Calculated properties

[HSE06, of the electrons alone, at long wavelengths] Sr3Ga3Ge2TaO14 [P321, no. 150]: linear birefringence = 0.054, index of refraction (n) = 1.793
[r2SCAN meta-GGA] Zn3Ni4Mn [I4/mmm, no. 139]: width of the spectral range with hyperbolic behavior = 0.00 eV, CIELAB chroma = 7, L* colour parameter = 81, CIELAB red–green component = 0.00, CIELAB b* = 7, lowest plasma energy ħω_p over all polarisations = 3.88 eV
[HSE06 hybrid DFT] Ti3Ba3O8 [C2/m, no. 12]: calculated VBM–CBM gap = 0.7 eV
[HSE06 hybrid DFT] TbScO3 [Pnma]: ΔEf = -3.7 eV per atom
[HSE06 hybrid DFT] Be2SnSiAs4 [I-4]: calculated smallest direct gap = 1.68 eV
[Boltzmann equation in the hybrid HSE06] LuWO4 [P2/c], temperature: 300: phonon ⟨Γ/ω⟩ at 300 K (HSE06, BTE) = 2.25 %, κC/(κP + κC) at 300 K (phonon BTE, HSE06) = 5.37 %
[r2SCAN meta-GGA] GaNiTa4 [I422, no. 97]: V/N = 16 Å³/atom
[DD-r²SCANH with spin-orbit coupling] Cu2Ba2O3 [C2/m, no. 12]: Eg^dir − Eg (DD-r2SCANH) = 0.07 eV
[r²SCAN+rVV10] Sn3Rh2S3 [R-3, no. 148]: density = 6.62 g/cm3, signed distance to the hull of all other phases (positive above) = -48 meV atom⁻¹, atomisation energy per atom = 4.56 eV per atom
[r²SCAN+U] LiIO3 [P63, no. 173]: density = 4.52 g/cm3, signed distance to the hull of all other phases (positive above) = -66 meV atom⁻¹; vs experiment: density 4.502 g/cm³ (305 K)
[r2SCAN meta-GGA] RuIr2Te6 [C2/m], (201) surface: γ_surf = 0.6 J/m^2
[r²SCAN+U] SnMnCaO4 [Pmc21, no. 26]: largest local moment = 4.27 μ_B, saturation magnetisation μ_0M_s = 0.00 T, energy of the lowest non-ferromagnetic order relative to the ferromagnetic state = -26 meV per magnetic atom
[r2SCAN meta-GGA] A15 HgTi3, (1 0 0) facet: work function Φ = 3.7 eV
[time-dependent r²SCAN] PtSi3P2 [P1, no. 1]: TDDFT principal electron energy-loss peak position = 19.8 eV
[r²SCAN+rVV10] BaCd [Cmcm]: ħω_p,a = 3.23 eV, plasma energy along the b direction = 2.26 eV, plasma frequency for light polarized along c = 2.98 eV, plasma frequency maximized over polarization directions = 3.23 eV
[r2SCAN meta-GGA] Nb3O [R-3c, no. 167]: density = 8.22 g/cm3, signed distance to the hull of all other phases (positive above) = 142 meV atom⁻¹, atomisation energy per atom = 6.50 eV per atom, total density of states (TDOS) at EF = 0.62 per eV per atom
[AMSET without the carriers' screening of phonons (r²SCAN's bands fitted to HSE06's, with spin-orbit coupling)] TlTeI3 [P1, no. 1]: hole mobility at 900 K (AMSET) = 1 cm2/V·s, AMSET power factor S²σ at optimal hole doping at 900 K = 1.2 μW/(cm K²), p-type Seebeck coefficient S (10¹⁹ cm⁻³, 900 K, AMSET) = 494 uV/K, p-type zT_max at 900 K for an assumed κ_lat = 0.10, μh (AMSET, 900 K, second-best axis) = 1 cm2/V·s, Fröhlich scattering rate for holes in the pristine material at 900 K = 1068.2 per ps
[AMSET without the carriers' screening of phonons (r²SCAN's bands fitted to HSE06's, with spin-orbit coupling)] Mg3SeS2 [Cc, no. 9]: hole mobility at 600 K (AMSET) = 1 cm2/V·s, AMSET power factor S²σ at optimal hole doping at 600 K = 3.5 μW/(cm K²), p-type Seebeck coefficient S (10¹⁹ cm⁻³, 600 K, AMSET) = 532 uV/K, p-type zT_max at 600 K for an assumed κ_lat = 0.19, μh (AMSET, 600 K, second-best axis) = 1 cm2/V·s, Fröhlich scattering rate for holes in the pristine material at 600 K = 410.5 per ps
[DD-r²SCANH with spin-orbit coupling] TlAsO2 [Cc, no. 9]: calculated VBM–CBM gap = 3.8 eV
[r2SCAN meta-GGA] AlInCu2Se2S2 [C2, no. 5]: r2SCAN Boltzmann-transport lattice thermal conductivity κl along the best-conducting direction at 300 K = 5.49 W/(m·K)
[the bands' velocities (r²SCAN, with PBEsol's spin-orbit correction)] AgPtPd2 [Cmmm, no. 65]: plasma frequency ωp (r²SCAN, with any spin-orbit correction) = 5.60 eV
[r²SCAN+rVV10] SnRb2As2 [Ibam, no. 72]: incompressibility = 21 GPa
[r²SCAN, for the best-conducting or the mean polarisation] ThCr2Si2-type LaCo2Si2 [I4/mmm] (remark: above a zero of ε1 at 1.59 eV that is too damped to count): energy of the lowest-lying plasmon mode for the most conducting or the mean polarization = 15.46 eV
[r²SCAN, harmonic] Al5CuW2 [P-4m2, no. 115], element: W: lowest zone-centre optical mode frequency calculated with r2SCAN (negative if imaginary) = 112 1/cm, r2SCAN maximum zone-center phonon frequency without the nonanalytic correction = 423 1/cm, lowest wavenumber of the cell-doubling phonons calculated with r2SCAN (negative if imaginary) = 69 1/cm, frequency of the most unstable phonon mode from r2SCAN (negative, or 0 if all modes are stable) = 0 1/cm, highest r2SCAN phonon frequency = 463 1/cm, average phonon frequency (r2SCAN) = 252 1/cm
[r²SCAN0] ZnBa2O3 [C2/c, no. 15]: V/N = 17 Å³/atom; vs experiment: volume 17.36 Å³/atom (diffraction)
[r2SCAN meta-GGA] CdOs2ZrSc2 [P4/mmm, no. 123]: ΔEf = -0.5 eV per atom
[r2SCAN meta-GGA] InCd2CuS4 [I-42m, no. 121]: total magnetic moment per atom = 0.0 Bohr magnetons per atom
[r²SCAN+U] Mo16YO44 [P1, no. 1]: shear modulus G = 27 GPa, tensile modulus = 65 GPa
[r²SCAN+U] NiGeB2O6 [R-3, no. 148] (remark: the magnetic order is undecided): largest local moment = 1.74 μ_B, saturation magnetisation μ_0M_s = 0.27 T, energy of the lowest non-ferromagnetic order relative to the ferromagnetic state = 0.0 meV per magnetic atom
[r²SCANh] jeppeite (Ti6K2O13): V/N = 13 Å³/atom; vs experiment: volume 12.73 Å³/atom (diffraction)
[HSE06 hybrid DFT] AuCsSiS3 [C2/m, no. 12]: calculated smallest direct gap = 3.20 eV, calculated Eg (with SOC) = 2.78 eV
[r2SCAN meta-GGA] Nb4TaSr2O9 [P4/mmm, no. 123]: absolute reflectance anisotropy between polarizations at 633 nm = 0 points, avg. imaginary dielectric constant from band-to-band transitions (800–2500 nm) = 7.4, average 700–1350 nm optical absorption per particle volume for a small spherical nanoparticle in water = 8.0 μm² per μm³, average 400–700 nm optical absorption per particle volume for a small spherical nanoparticle in water = 20.0 μm² per μm³